{"formula": "LiAg₄Zn₇In₄Te₁₆", "sg": "I-4", "xc": "HSEsol", "atomic volume [Å3/atom]": 30.2}
{"formula": "CdAlSbSe(11-20)", "sg": "R3m", "xc": "r²SCAN+rVV10", "semi-local DFT electron affinity (EA) [eV]": 4.21, "ionization potential (semilocal DFT) [eV]": 5.18}
{"formula": "La₆Rh₃Pt", "sg": "P2₁/m", "xc": "r2SCAN", "density [g/cc]": 7.67, "E_compound − E_competing phases [meV per atom]": 17, "cohesive energy per atom [eV per atom]": 5.33, "DOS at EF [per eV per atom]": 0.72}
{"formula": "ThRhSn", "sg": "P-62m", "xc": "LDA", "total magnetic moment per atom [μB per atom]": 0.00}
{"formula": "calcite-type NiCO₃", "xc": "r2SCAN", "total magnetic moment per atom [μB per atom]": 0.00}
{"formula": "MgPdIn₃(100)", "sg": "P2₁/c", "xc": "RPBE", "remark": "relaxed again to a volume 9% larger than its try's", "RPBE adsorption energy of N [eV]": 1.21}
{"formula": "CoNi3Ge4", "sg": "P21/m", "xc": "r2SCAN", "total magnetic moment per atom [μB per atom]": 0.00}
{"formula": "Ag3SbS4", "sg": "Pmn21", "xc": "r2SCAN", "atomic volume [Å3/atom]": 24.2}
{"formula": "GdCu4Hg", "sg": "F-43m", "xc": "r2SCAN", "B0 [GPa]": 117}
{"formula": "Ca₃Ru₂O₇", "sg": "I4/mmm", "xc": "r2SCAN", "density [g/cc]": 4.91, "E_compound − E_competing phases [meV per atom]": 95, "cohesive energy per atom [eV per atom]": 5.40, "DOS at EF [per eV per atom]": 0.16}
{"formula": "In8As8SeS31", "sg": "P1", "xc": "HSEsol", "calculated bandgap energy [eV]": 2.84}
{"formula": "YZrO₃", "sg": "C2", "xc": "HSE06", "calculated bandgap energy [eV]": 1.20}
{"formula": "MgSnP2", "sg": "I-42d", "xc": "HSE06", "calculated direct band gap [eV]": 2.10}
{"formula": "ZnAl₂", "sg": "P-3m1", "xc": "r²SCAN+D4", "atomic volume [Å3/atom]": 15.3}
{"formula": "Sc₃Ga₅O₁₂(100)", "sg": "Cm", "xc": "r2SCAN", "surface energy per unit area [J m⁻²]": 0.68}
{"formula": "Y₃InO₆", "sg": "R-3", "xc": "HSE06", "calculated direct band gap [eV]": 5.42, "measured": "Y1.5In0.5O3 (alloy, Ia-3): band gap 4.7 eV (film, UV-vis transmission)"}